First-principles data

[r2SCAN+D4] LaCoGe3 (I4mm): lattice constant a = 4.328 Å, lattice constant c = 9.819 Å; vs measured: a = 4.351, c = 9.872 Å (tetragonal BaNiSn3 type, 300 K, powder X-ray diffraction)
[LDA] iron orthosilicate (#62): spin moment of Fe = 3.23 μB; vs measured: ordered moment = 4 μB (for Fe, 4.2 K, Fe II site)
[r²SCAN] CrB-type PrNi: lattice constant a = 3.848 Å, lattice constant b = 10.688 Å, lattice constant c = 4.313 Å; vs measured: a = 3.831, b = 10.543, c = 4.369 Å (diffraction, on the paper's own axes)
[rVV10] CuH (P63mc): calculated band gap = 0.52 eV
[r2SCAN+rVV10] rock-salt CrN (Fm-3m): formation energy = -0.93 eV/atom; vs measured: formation enthalpy = -123.5 kJ/mol, or -0.64 eV/atom (fcc, 298 K)
[r2SCAN+rVV10] rock-salt potassium bromide: longitudinal speed of sound = 3.26 km/s, transverse speed of sound = 1.81 km/s, Debye temperature = 174 K; vs measured: longitudinal speed of sound = 3.032 km/s (NaCl structure, polycrystal, derived from elastic constants and density, VRH average), transverse speed of sound = 1.7 km/s (at 298 K), Debye temperature = 173 K (from elastic constants)
[vdW-DF-cx] Ti5Ge3 (#193): formation energy = -0.76 eV/atom; vs measured: formation enthalpy = -558.4 kJ/mol (powder, 298 K, Knudsen effusion mass spectrometry)
[r2SCAN+D4] Fe3Al2Si3O12 (#230): spin moment of Fe = 3.53 μB
[RPA] sigma-Ta2Al (#136), on the r2SCAN structure: cohesive energy = 6.71 eV per atom
[DD-RSH-CAM with spin-orbit coupling] alpha-CsCl (Pm-3m), on the r2SCAN+rVV10 structure: calculated least direct gap = 8.56 eV; vs measured: band gap = 8.3 eV (CsCl type, mostly low-temperature values)
[r²SCAN] NiB (Cmcm): formation energy = -0.24 eV/atom; vs measured: formation enthalpy = -46 kJ/mol, or -0.2384 eV/atom (quoted from thermochemical reference data)
[PBE] Tb4GaSbS9 (#41) (remark: 4f levels left out): calculated least direct gap = 2.26 eV; vs measured: band gap = 2.44 eV (orthorhombic)
[PBE0] AgAsSe2 (#166): calculated band gap = 0.91 eV; vs measured: AgAsSe2 (rocksalt (B1), Fm-3m): band gap = 0.9 eV
[vdW-DF2] demicheleite-(Br) (bismuth sulfobromide): lattice constant a = 8.710 Å, lattice constant b = 4.239 Å, lattice constant c = 10.247 Å; vs measured: a = 8.155, b = 4.064, c = 9.86 Å (powder X-ray diffraction, on the paper's own axes)
[r2SCAN+U] chromium(II) orthosilicate (#70): lattice constant a = 5.686 Å, lattice constant b = 9.687 Å, lattice constant c = 11.179 Å; vs measured: a = 5.7, b = 9.585, c = 11.165 Å (diffraction, on the paper's own axes)
[LDA] cubic magnesium silicide: elastic constant C33 = 124 GPa, elastic constant C44 = 49.2 GPa, elastic constant C66 = 49.2 GPa; vs measured: C44 = 46.4 GPa (300 K)
[optB86b-vdW] smithsonite (zinc carbonate) (#167): bulk modulus = 128 GPa; vs measured: bulk modulus = 124 GPa
[evGW0] sapphire (alumina), on the r2SCAN structure: calculated band gap = 9.97 eV; vs measured: band gap = 8.7 eV (α, single crystal)
[r2SCANh] rutile FeF2 (P42/mnm): calculated least direct gap = 3.06 eV
[optB86b-vdW] hcp holmium (remark: 4f moments left out): spin moment of Ho = 0.00 μB; vs measured: ordered moment = 10 μB (hcp, for Ho, approximate)
[revPBE] BaGa2Ge2O8 (P21/c) (remark: of the electrons alone, at long wavelengths): refractive index = 1.74, birefringence = 0.0289
[rev-vdW-DF2] Mo5Ge3 (P63/mcm): volume = 15.3 Å³/atom
[PET-OMat (a learned potential that was trained on PBE), at its own relaxed structure and not DFT's] PtCu3 (#221): formation energy = -0.14 eV/atom; vs measured: formation enthalpy = -43.2 kJ/mol
[LAK] gadolinium iron borate (#155): isotropic shear modulus = 58.2 GPa, isotropic Young's modulus = 157 GPa, isotropic Poisson's ratio = 0.347, elastic constant C11 = 317 GPa, elastic constant C12 = 171 GPa, elastic constant C13 = 103 GPa
[rev-vdW-DF2] Pr3Ga3Ge2O10S3 (P-62c): volume = 15.6 Å³/atom
[LDA] Fe2TiO4 (Imma): lattice constant a = 5.658 Å, lattice constant b = 5.928 Å, lattice constant c = 8.234 Å
[vdW-DF2] Cr5Ge3 (I4/mcm): lattice constant a = 9.637 Å, lattice constant c = 4.929 Å; vs measured: a = 9.41, c = 4.783 Å (D8_m (W5Si3 type))
[BLYP] LiEuPSe4 (#40) (remark: it relaxed far from the starting structure): formation energy = -0.93 eV/atom
[HSE06] BiTaO4 (Pnna), on the r2SCAN structure: calculated least direct gap = 4.49 eV; vs measured: BiTaO4 (P-1): band gap = 2.77 eV (powder, UV-visible diffuse reflectance)
[HSEsol] Fe4O5 (Cmcm): volume = 9.6 Å³/atom; vs measured: volume = 9.94 Å³/atom (diffraction)
[optB88-vdW] GdB6 (Pm-3m): formation energy = -0.48 eV/atom
[BLYP] bismuth telluroiodide (#156) (remark: it relaxed far from the starting structure): volume = 70.0 Å³/atom